DFT (r2SCAN) predicts that Ga2ZnSiN4 [I-42m, no. 121] has a volume per atom of 11 Å³ per atom.
DFT (PBEsol) gives Sc2O2S [P-3m1, no. 164] a hole eff. mass (directional harmonic avg.) of 0.681 m_e, a VRH shear modulus G of 78.65 GPa, a VRH Young's modulus of 200.6 GPa, a C11 of 244.3 GPa and a C12 of 107.8 GPa.
r2SCAN+D4 gives Bi3SbIn4O12 [Pm, no. 6] (remark: doubtful: it includes the strain energy of another functional's geometry) a ΔE_f of -1.6 eV/atom.
DFT (PBEsol) gives Ni2PtGe4 [R-3m, no. 166] a C33 of 284.0 GPa, a C44 of 60.54 GPa, a Hill-averaged Poisson ratio of 0.331, a v_L (polycrystal) of 4.746 km/s, a v_t (polycrystal) of 2.385 km/s and an elastic Debye temperature θ_D of 321.8 K.
WC predicts that Al5P3As2 [Imm2, no. 44] has a computed E_g of 1.3 eV.
HSE12 predicts that IrZrSb [F-43m, no. 216] has a computed direct band gap of 2.700 eV. Experimentally, it has a smallest direct gap of 1.9 eV (powder, diffuse reflectance).
LAK gives ZnMgO2 [R-3m, no. 166] (-0.8% axial strain in the [0001] direction) a computed direct band gap of 3.261 eV. In the lab, ZnMgO2 (alloy, P63mc) shows a band gap of 4.5 eV (film).
hybrid DFT (HSE06) gives BiNa2Cs [Fm-3m, no. 225] a ΔE_f of -0.4 eV/atom.
r2SCAN+rVV10 gives Ge2SeTe [R3m, no. 160] a volume per atom of 27 Å³ per atom.
DFT (r2SCAN) predicts that AlZr5 [Cmmm, no. 65] (using the Zr5In cell parameters) has a min. optical phonon freq. at Γ (imag. as negative) of 96.82 cm^-1.
DFT (PBEsol) predicts that Ta4Ti [R-3m, no. 166] has a B_0 of 187 GPa.
DFT (r2SCAN) gives Ga4In3P7 [R3m, no. 160] (remark: without LO-TO splitting) a highest Γ-point phonon frequency of 383 cm^-1.
hybrid DFT (HSE06) gives Rb4ZnP2 [R-3m] (remark: without LO-TO splitting) a highest Γ-point phonon frequency of 405 cm^-1.
DFT (r2SCAN) predicts that Ta2SiGe3 [C2, no. 5] has a mean distance d_avg of the 10 nearest atoms from the Ta site of 2.795 Å.
DFT (PBEsol) gives ErRbK2I6 [R3, no. 146] (remark: without LO-TO splitting) a highest Γ-point phonon frequency of 128 cm^-1.
DFT (r2SCAN) predicts that Au2Ti3Ta [Amm2, no. 38] (remark: without LO-TO splitting) has a highest Γ-point phonon frequency of 290 cm^-1.